{"formula": "delafossite CuGaO2", "sg": "R-3m", "xc": "MACE-MPA-0 (machine-learned potential)", "volume [Å³/atom]": 11, "lab value": "volume = 11.32 Å³/atom (diffraction)"}
{"formula": "tetragonal Nb2MoRu4Cu", "sg": "P4/mmm", "xc": "MACE-MPA-0 (machine-learned potential)", "remark": "doubtful: it relaxed to a cell whose proportions differ from the given one's by over 8%", "elastic constant C44 [GPa]": 110.0, "Poisson's ratio (Hill average)": 0.352, "longitudinal speed of sound in a polycrystal [km/s]": 6.123, "transverse speed of sound in a polycrystal [km/s]": 2.927, "elastic Debye temperature [K]": 397.2}